Within GGA-PBEsol, orthorhombic BaTiO$_3$ (biaxially strained by -2.4% in the (001) plane) (remark: without LO-TO splitting) is found to have a highest Γ-point phonon frequency of 547 cm⁻¹. Measurements on unstrained BaTiO3 (Amm2) find a highest zone-centre phonon of 532 cm⁻¹ (Raman scattering). Within GGA-PBEsol, ScAl$_2$N$_3$ in P6$_3$mc (under +3.38% shear between [1-100] and [11-20]) (remark: without LO-TO splitting) is found to have a highest Γ-point phonon frequency of 809 cm⁻¹. Within GGA-PBE, fluorite-type CoSi2 in Fm-3m (remark: without LO-TO splitting) is found to have a highest Γ-point phonon frequency of 332 cm⁻¹. ordered W$_{0.25}$Mo$_{0.75}$ in Cmmm (uniaxially strained by -1.5% along [010]) was studied in r²SCAN (remark: without LO-TO splitting), where its highest Γ-point phonon frequency equals 264 cm⁻¹. Within GGA-PBE, TaIrCo$_2$ in P4/mmm (remark: without LO-TO splitting) is found to have a highest Γ-point phonon frequency of 231 cm⁻¹. Within r2SCAN+D4, zinc-blende InAs in F-43m (+1.5% uniaxial strain along [111]) (remark: without LO-TO splitting) is found to have a highest Γ-point phonon frequency of 211 cm⁻¹. As measured, unstrained InAs (F-43m) has a highest zone-centre phonon of 215 cm⁻¹ (polycrystal, far-infrared reflectivity). Within GGA-PBEsol, ZrSiO4 in F-43m (remark: without LO-TO splitting) is found to have a highest Γ-point phonon frequency of 1049 cm⁻¹. When ZrSiO4 (zircon, tetragonal, I41/amd) is measured, the highest zone-centre phonon is 1008 cm⁻¹ (Raman spectroscopy). Within GGA-PBE, t-HfO$_2$ (under uniaxial strain of +2% in the [001] direction, other dimensions fixed) (remark: without LO-TO splitting) is found to have a highest Γ-point phonon frequency of 656 cm⁻¹. When unstrained HfO2 (P21/c) is measured, the highest zone-centre phonon is 773 cm⁻¹ (Raman scattering).